BeSr2As2 (Cmc2_1) by PBEsol → V/N 25.7 Å3/atom
V2Fe (P-3m1), at 7.5 GPa by r2SCAN → V/N 11.6 Å3/atom
Sn2Ir2Cd (P-3m1), +2% biaxial strain in the (0001) plane by CHGNet 0.3.0 (machine-learned potential) → V/N 20.4 Å3/atom
Pb2Na2Se3 (C2/m) by PBEsol → V/N 32.1 Å3/atom
InPdTi (P6_3/mmc) by r2SCAN → V/N 17.2 Å3/atom
In2CuAgTe4 (I-42m), +2% biaxial strain in the (001) plane by r2SCAN → V/N 32.5 Å3/atom
MgGeN2 (I-42d) by r2SCAN → V/N 11.7 Å3/atom
NaSe (P-62m) by r2SCAN → V/N 25.1 Å3/atom
GaIn5P6 (P31m) by r2SCAN → V/N 24.8 Å3/atom
InAl3GaBAs6 (Cm) by r2SCANh+SOC → V/N 22.0 Å3/atom
HgCd3SSe2Te (Cm) by PET-OMat-S (machine-learned potential) → V/N 30.6 Å3/atom
Pb2CaSbBr2Cl (P4/mmm) by HISS → V/N 34.0 Å3/atom
Pb2O3 (P2_1/c), +3% uniaxial strain along [100] by SevenNet-l3i5 (machine-learned potential) → V/N 16.6 Å3/atom [expt.: unstrained Pb2O3 (P21/c): volume = 15.28 Å³/atom (diffraction)]
Cd3Ge3S2Se2Te2 (Cm) by PBEsol → V/N 22.6 Å3/atom
NbGe2 (Fddd) by HSEsol+SOC → V/N 15.8 Å3/atom
A15 AuNb3, +0.5% biaxial strain in the (110) plane by r2SCAN → V/N 17.8 Å3/atom [expt.: unstrained AuNb3 (Pm-3n): volume = 17.73 Å³/atom (diffraction)]
NiB4 (R-3m), +1% biaxial strain in the (0001) plane by LDA → V/N 7.2 Å3/atom
PtSi (P4/nmm) by r2SCAN → V/N 14.5 Å3/atom [expt.: PtSi (Pnma): volume = 14.95 Å³/atom (diffraction)]
ZrHf3CN2 (I4mm) by HSE06 → V/N 13.7 Å3/atom
RhPd (P3m1) by PBEsol → V/N 14.0 Å3/atom
AlRbSe2 (R-3m) by SCAN → V/N 25.0 Å3/atom
Al6Pd4RuCo (I4/mmm) by HSE06 (remark: doubtful: the cells may be in different spin or electronic states, so their differences needn't come from the stated change) → V/N 13.5 Å3/atom
Ba2STe (R-3m) by AM05 → V/N 37.3 Å3/atom
CuScO2 (C2/m) by r2SCAN → V/N 12.8 Å3/atom [expt.: CuScO2 (P63/mmc): volume = 12.79 Å³/atom (300 K, diffraction)]